| crystal | symmetry | case | method | result | experiment |
|---|---|---|---|---|---|
| monoclinic ZrLi$_{2}$O$_{3}$ | - | - | DFT-PBE | mean atomic volume 10.4 Å^3/atom | - |
| ordered WS$_{1.75}$Te$_{0.25}$ | P3m1 | +3% axial strain along [11$\bar{2}$0] at fixed cross-section | GFN1-xTB (tight binding) | calculated energy gap 0.57 eV | - |
| glaserite-type Cr$_{2}$NaK$_{3}$O$_{8}$ | - | - | DFT-r2SCAN | cell length a 5.822 Å; c-axis length 7.487 Å; density 2.813 g/cc; mean nearest-neighbour (NN) spacing 1.923 Å; smallest first-neighbour distance of sodium 2.335 Å; longest center-to-vertex distance in the Na coordination polyhedron 2.335 Å | a = 5.858, c = 7.523 Å (diffraction), density = 2.767 g/cm³ (hexagonal) |
| ZrTiO4 | Pmma | +1.5% uniaxial strain along [010] | DFT-r2SCAN | electron band mass 0.78 m0 | - |
| SnSSe | - | two-dimensional (2D) nanosheet, strained -1.2% along both in-plane axes | DFT-PBEsol | lowest zone-centre optic mode frequency (negative when imaginary) 134.6 cm-1 | - |
| ordered W$_{0.5}$Mo$_{0.5}$Se$_{2}$ | P$\bar{6}$m2 | under biaxial strain of +1.2% in the (0001) plane | GFN1-xTB (tight binding) | calculated lowest direct bandgap 1.171 eV | unstrained W0.5Mo0.5Se2 (alloy, P63/mmc): smallest direct gap = 1.56 eV (optical absorption at room temperature) |
| PtCo$_{3}$Si$_{4}$ | R3 | - | GFN1-xTB (tight binding) | mean atomic volume 12.6 Å^3/atom | - |
| ordered Hf$_{0.5}$Zr$_{0.5}$O$_{2}$ | P$\bar{4}$m2 | under biaxial strain of -1% in the (001) plane | DFT-PBE | mean atomic volume 11.2 Å^3/atom | - |
| BTaO4 | I41/amd | - | DFT-r2SCAN | mean atomic volume 8.8 Å^3/atom | volume = 8.82 Å³/atom (diffraction) |
| YLaH$_{2}$O$_{4}$ | Pm | - | MACE-MPA-0 (machine-learned potential) | heat of formation -2.77 eV/atom | - |
| ScInO$_{3}$ | R$\bar{3}$ | - | DFT-PBEsol | density 5.667 g/cc; mean nearest-neighbour (NN) spacing 2.075 Å; cell length a 5.418 Å; c-axis length 14.37 Å; avg. NN distance at the Sc site (6 neighbors) 2.124 Å | - |
| MoZrTiS6 | - | sheet | PW91 | work function Φ 5.75 eV | - |